DFT results

formula & symmetry & case & method & remark & result & lab value \\
\hline
rock-salt HfN & Fm-3m & - & RPBE & - & C44 116.2 GPa; Poisson's ratio (Hill) 0.260; longitudinal wave speed c_L in a polycrystal 5.888 km/s; transverse elastic wave velocity in the polycrystal 3.355 km/s; Θ_D (elastic) 484.7 K & C44 150 GPa (rock salt), Poisson's ratio 0.25 (cubic), Debye temperature 421 K (calorimetric) \\
orthorhombic NbWSi4 & F222 & - & LDA & - & calculated E_g 0.00 eV & - \\
monoclinic NaMg4LaAs4 & P2/m & - & BLYP+D3 & - & directional harmonic mean hole mass ⟨1/m_h*⟩⁻¹ 0.297 m0 & - \\
antifluorite Mg2Ge & Fm-3m & at 0.5 GPa & r²SCAN+rVV10 & - & average volume per atom 21.1 Å3/atom & - \\
trigonal BaGeCO & P3m1 & - & PBE & doubtful: it includes the strain energy of another functional's geometry & ΔH_f 0.14 eV per atom & - \\
CoZnO2 & P3m1 & - & rigid-ion Morse (force field) & - & bulk modulus B_0 133 GPa & - \\
orthorhombic HfNb2MoSi4 & Pmmm & at 10 GPa & r2SCAN & - & density of states N(E) averaged over approximately E_F ± 0.2 eV 0.482 states/eV per atom & - \\
Sb2S2Te & I4/mmm & - & PBE & doubtful & density of states N(E) averaged over approximately E_F ± 0.2 eV 0.126 states/eV per atom & - \\
orthorhombic ordered Si0.5Ge0.5O2 & Cmmm & - & PBE & - & static relative permittivity 13.4 & - \\
rhombohedral Nd2AlGaO6 & R-3 & (0001) biaxial strain, ε = +1.5% & PBEsol & - & net magnetization 0.60 μB per atom & - \\
monoclinic ordered Zr0.5Ti0.5O2 & P2/c & (001) biaxial strain, ε = +2.4% & rigid-ion Morse (force field) & - & elastic strain energy 15.84 meV atom⁻¹; direction-averaged in-plane stress σ_ip (positive for tension) 8.027 GPa & - \\
tetragonal YTaO4 & P-4m2 & - & SevenNet-l3i5 (machine-learned potential) & - & average volume per atom 11.6 Å3/atom & YTaO4 (P2/c): volume 12.25 Å³/atom (diffraction) \\
trigonal Cd3Se2Te & P3m1 & P3m1 configuration, 33% heteroatomic pairs & r2SCAN & - & ΔH_f -0.67 eV per atom & - \\
MoSeTe & P-6m2 & +0.75% uniaxial strain along [1-100] & HSE06 & - & calculated E_g 0.92 eV & - \\
infinite-layer CaFeO2 & P4/mmm & - & PBEsol & doubtful: it includes the strain energy of another functional's geometry & ΔH_f -2.10 eV per atom & - \\
Rb2Sn2O5 & P4/mmm & +2.4% uniaxial strain along [100], other dimensions held & PBE & - & mean nearest-neighbour distance 2.253 Å; shortest Sn–neighbor distance in the first coordination shell 2.025 Å; d_max from Sn to its first coordination shell 2.097 Å & - \\